First-principles data

| compound | space group | case | theory | remark | result | experiment |
|---|---|---|---|---|---|---|
| cubic RhPt$_{3}$ | #221 | ε$_{biax}$ = +2.4% in the (001) plane | HSE06 | - | lowest optical-branch frequency at the BZ center (negative for an imaginary mode) 109.4 1/cm | - |
| orthorhombic Nb$_{4}$Mo$_{3}$Ru | #47 | - | r2SCAN | - | atomic volume 16.5 Å3/atom | - |
| hexagonal CsScTe$_{2}$ | #194 | - | SevenNet-0 (machine-learned potential) | - | atomic volume 37.1 Å3/atom | - |
| tetragonal InPt$_{5}$Pd$_{2}$ | #139 | - | PBEsol | - | atomic volume 15.3 Å3/atom | - |
| tetragonal Mn$_{4}$Pd$_{4}$Ni | #139 | - | MACE-MPA-0 (machine-learned potential) | - | ΔH$_{f}$ -0.09 eV per atom | - |
| orthorhombic Ag$_{4}$Co | #72 | - | rev-vdW-DF2 | - | density of electronic states g(E) within roughly 0.2 eV on either side of the Fermi level 0.704 states/eV per atom; electron spin polarization in an energy window around E$_{F}$ -57.97 %; maximum site-projected spin moment 1.572 Bohr magnetons | - |
| In2Ga2Al3P7 | R3m | - | PBEsol | - | absorption edge at α = 10 μm⁻¹ 2.436 eV; 589 nm reflectivity 34.09 %; RI at 589 nm 3.799; k at 589 nm 0.163; RI at 193 nm 1.201; k at 193 nm 2.720 | - |
| hexagonal LaBiIn$_{2}$O$_{6}$ | #187 | - | LAK | - | average electron effective mass 0.54 m_0 | - |
| Ge2Bi2Te5 | Cm | -0.8% biaxial strain in the (100) plane | HSE06 | - | calculated direct band gap 0.613 eV; strain energy 1.265 meV per atom; avg. in-plane stress (+ = tension) -0.730 GPa | - |
| cubic Ag$_{3}$TlTiS$_{4}$ | #215 | - | BLYP | - | atomic volume 29.3 Å3/atom | - |
| rhombohedral La$_{2}$Rh$_{3}$Cd | #166 | - | r2SCAN | - | density of electronic states g(E) within roughly 0.2 eV on either side of the Fermi level 0.543 states/eV per atom; Voigt–Reuss–Hill shear modulus 32.33 GPa; modulus of elasticity (Hill average) 88.20 GPa; C$_{11}$ 151.2 GPa; C$_{12}$ 54.76 GPa; C$_{13}$ 100.9 GPa | - |
| tetragonal Fe$_{4}$Pt | #87 | parallel spin configuration | PBEsol+SOC | - | maximum site-projected spin moment 2.586 Bohr magnetons; largest orbital moment magnitude on any atom 0.088 Bohr magnetons | - |
| orthorhombic ZnSnS | #63 | at a pressure of 1 GPa | r2SCAN+rVV10 | - | a-axis lattice constant 3.916 Å; unit-cell edge length b 11.64 Å; lattice parameter c 5.565 Å; mass density 5.659 g/cm^3; average nearest-neighbor distance 2.709 Å; ⟨d$_{NN}$⟩ (Zn site, 2-fold coordination) 2.782 Å | - |
| orthorhombic VIrCoNi | #47 | - | r2SCAN | doubtful | density of electronic states g(E) within roughly 0.2 eV on either side of the Fermi level 0.525 states/eV per atom; average Fermi velocity 3.570 10⁵ m/s; electron spin polarization in an energy window around E$_{F}$ -58.78 %; maximum site-projected spin moment 1.491 Bohr magnetons; atomic orbital magnetic moment (most magnetic element) 0.071 Bohr magnetons | - |
| cubic MgAu$_{2}$Al | #225 | - | PET-OMat-S (machine-learned potential) | - | atomic volume 17.1 Å3/atom | - |
| MgHgZnSe3 | Imm2 | - | r2SCAN | - | directionally averaged hole effective mass (harmonic mean) 0.297 m_0 | - |
| tetragonal Pb$_{2}$VO$_{4}$ | #139 | - | PBEsol+DMFT | - | maximum long-time d-shell magnetic moment in the paramagnetic phase 0.715 Bohr magnetons; highest instantaneous on-site magnetic moment of the d electrons 1.594 Bohr magnetons; mass enhancement factor 2.138 | - |
| tetragonal Y$_{4}$AuCd | #123 | - | r2SCAN | without LO-TO splitting | highest phonon wavenumber at q = 0 (without LO–TO splitting) 141 1/cm | - |
| monoclinic Ni$_{2}$GaS$_{3}$ | #8 | Imm2 atomic arrangement | r2SCAN | - | atomic volume 16.9 Å3/atom | - |
| orthorhombic MnGa$_{2}$SbO$_{8}$ | #65 | at a pressure of 10 GPa | r2SCAN | - | density of electronic states g(E) within roughly 0.4 eV on either side of the Fermi level 0.226 states/eV per atom; electron spin polarization in an energy window around E$_{F}$ 75.58 %; maximum site-projected spin moment 2.323 Bohr magnetons | - |
| L10 CoPt | #123 | ε$_{biax}$ = +3% in the (001) plane | OFR2 | - | magnetic moment per atom 1.17 μB/atom | unstrained CoPt (P4/mmm): net moment = 1.2 μB/atom |
| trigonal PtSeTe | #156 | - | HSE06 | - | density of electronic states g(E) within roughly 0.2 eV on either side of the Fermi level 0.341 states/eV per atom | - |
| Nb11Ta | Cmmm | at 9 GPa | r2SCAN | - | density of electronic states g(E) within roughly 0.4 eV on either side of the Fermi level 1.308 states/eV per atom | - |
| monoclinic BaSiP$_{2}$O$_{8}$ | #12 | ε$_{biax}$ = -2.4% in the (001) plane | HSE06 | doubtful: two programs disagree under PBEsol | strain energy 13.75 meV per atom | - |